Computed values

- C6H10HgO2 (P21/c): r2SCAN+rVV10 volume 9.4 Å³ per atom [experiment: volume 10.07 Å³/atom (173 K, diffraction)]
- Cs$_3$SrPb$_2$F$_9$ (P$\bar{3}$m1): DFT (r2SCAN) energy above hull 16 meV/atom, cohesive energy 4.18 eV/atom, density 5.33 g/cm³, formation energy with spin-orbit coupling -2.970 eV/atom
- Nb$_3$SeS$_3$ (P6$_3$/m): DFT (r2SCAN) bulk modulus 85 GPa
- Ag7Zn2InSb2 (Cmmm): DFT (r2SCAN) mean Bader basin volume (Ag) 18.9 Å³, mean Bader basin volume (Zn) 14.9 Å³, mean Bader basin volume (In) 18.5 Å³, mean Bader basin volume (Sb) 24.9 Å³
- TiV$_2$PtN (P4/mmm): DFT (r2SCAN) mean Bader basin volume (Ti) 9.0 Å³, mean Bader basin volume (V) 9.9 Å³, mean Bader basin volume (Pt) 24.9 Å³, mean Bader basin volume (N) 9.9 Å³
- PdPt$_3$Si$_4$ (Pm): DFT (r2SCAN) states at Fermi level with spin-orbit coupling 0.24 per eV per atom
- C$_{10}$H$_{16}$N$_2$O$_9$S$_3$ (P$\bar{1}$): r2SCAN+rVV10 hole mass (along [110]) 37 m_e
- NaGa(NH$_2$)$_4$ (P2$_1$/c): r2SCAN+rVV10 hole density of states mass 9.2 m_e, effective density of valence states at 300 K 7e+20 per cm³, distance to the next valence band 0.00 eV
- Ca$_3$La$_5$Se$_8$ (R$\bar{3}$m): r2SCAN+rVV10 volume 27.2 Å³ per atom
- Sc$_4$Ga$_3$Ge (Pmm2): DFT (r2SCAN) elastic constant (C44) 48.6 GPa, elastic constant (C55) 48.6 GPa, elastic constant (C66) 91.0 GPa
- Tb2Mg (I4/mmm): DFT (r2SCAN) colour CIELAB (L*) 80, colour CIELAB (a*) -1, colour CIELAB (b*) -4, colour CIELAB (C*) 4
- Mg$_2$Cu$_2$AgZn$_5$ (P4/mbm): DFT (r2SCAN) quadrupole coupling size (Cu) 14.8 MHz, highest NQR line (Cu) 7.59 MHz, field gradient Vzz (Ag) -0.93 ×10²¹ V/m², field gradient's asymmetry (Ag) 0.00
- Ca3PtGa3Sn2 (P-62m): DFT (r2SCAN) electrons per atom (filled shells, Sn 5s) 1.5, band centre from the Fermi level (filled shells, Sn 5s) -7.18 eV, electrons per atom (filled shells, Sn 5p) 3.5, band centre from the Fermi level (filled shells, Sn 5p) -1.91 eV
- Ni$_6$GaTe$_2$ (I4mm): DFT (r2SCAN) volume 14.4 Å³ per atom
- Li$_2$BaV$_2$O$_7$ (R32): DFT (r2SCAN) mean Bader charge (Li) 0.90 e, mean Bader charge (Ba) 1.69 e, mean Bader charge (V) 2.27 e, mean Bader charge (O) -1.15 e
- Zr2Co3Ni (R-3m): DFT (r2SCAN) unscreened plasma energy of free electrons 3.45 eV, lowest plasmon 16.14 eV, plasmonic quality −ε1/ε2 at 633 nm 0.14, sunlight absorbed by an opaque piece 37 %, daylight through a 10 nm film 18 %, width of hyperbolic range 0.00 eV
- HfZrZn$_2$Al (Amm2): DFT (r2SCAN) unscreened plasma energy of free electrons 3.30 eV, least unscreened plasma energy over polarisations 2.74 eV, lowest plasmon 15.95 eV, plasmonic quality −ε1/ε2 at 633 nm 0.04, sunlight absorbed by an opaque piece 43 %, daylight through a 10 nm film 25 %
- Zr2CoZn (P4/mmm): DFT (r2SCAN) volume 17.5 Å³ per atom
- Rb$_2$Li$_{14}$Hf$_3$O$_{14}$ (Immm): r2SCAN shifted to the HSE06 gap refractive index at long wavelengths 1.76, electronic permittivity 3.10, refractive index at 589 nm 1.78, birefringence at long wavelengths 0.002, birefringence at 589 nm 0.002, Abbe number 49
- Zr2Pt3Al5 (Cmc21): DFT (r2SCAN) elastic constant (C44) 45.8 GPa, elastic constant (C55) 74.0 GPa, elastic constant (C66) 74.4 GPa
- FeAl$_4$O$_7$ (Cmcm): r2SCAN+U mean electron effective mass 0.46 electron masses
- FeON (I4/mmm): DFT (r2SCAN) gap slope with pressure -7.5 meV/GPa, theoretical gap slope with log volume 1.14 eV, theoretical least direct gap slope with log volume 1.14 eV, log moment slope with log volume 0.19, hydrostatic bulk modulus 150 GPa
- ScAuSn (P6$_3$mc), recoil-free γ-ray resonance absorption by tin-119: DFT (r2SCAN) isomer shift against CaSnO3 or SnO2 (Sn) 1.60 mm/s, quadrupole splitting (Sn) -0.69 mm/s, field gradient Vzz (Sn) 8.36 ×10²¹ V/m², field gradient's asymmetry (Sn) 0.00
- LaYZn2Ge2 (P63/mmc): DFT (r2SCAN) interband ε2 (0.5 eV) 0.75, interband ε2 (0.75 eV) 8.5, interband ε2 (1 eV) 24, interband ε2 (1.25 eV) 22, interband ε2 (1.5 eV) 20, interband ε2 (2 eV) 24
- Nd$_3$Ag$_4$Sn$_4$ (Immm): DFT (r2SCAN) electrons per atom (filled shells, Nd 5d) 2.2, band centre from the Fermi level (filled shells, Nd 5d) -2.05 eV, electrons per atom (filled shells, Ag 4d) 9.8, band centre from the Fermi level (filled shells, Ag 4d) -5.12 eV, electrons per atom (filled shells, Sn 5s) 1.4, band centre from the Fermi level (filled shells, Sn 5s) -7.63 eV
- C26H30Cu2N4O10 (P-1): hybrid DFT (HSE06) theoretical least direct gap 4.00 eV
- Pt$_2$InBi$_2$ (P2$_1$/m): DFT (r2SCAN) elastic constant (C46) 2.1 GPa
- Sc$_5$Mg$_2$Ni$_2$Rh (P4/mbm): DFT (r2SCAN) formation energy -0.42 eV per atom
- CH$_{10}$AlFN$_2$O$_6$P$_2$ (Cmcm): r2SCAN+rVV10 bulk over shear modulus 2.95, longitudinal sound speed 5.29 km/s, transverse sound speed 2.56 km/s, mean sound speed 2.87 km/s, Debye temperature 406 K, minimum lattice thermal conductivity 1.3 W/(m K)
- YFe6In6 (Immm): DFT (r2SCAN) magnetisation 0.78 T, spin polarisation at Fermi level -42 %
- Ni(SO$_4$)$_2$ (C2/m): r2SCAN+U+rVV10 bulk modulus 18 GPa
- PtAg$_3$Au$_4$ (Immm): DFT (r2SCAN) states at the Fermi level per eV per atom of its element (Pt 5d) 0.37, states at the Fermi level per eV per atom of its element (Ag 4d) 0.039, states at the Fermi level per eV per atom of its element (Au 5d) 0.084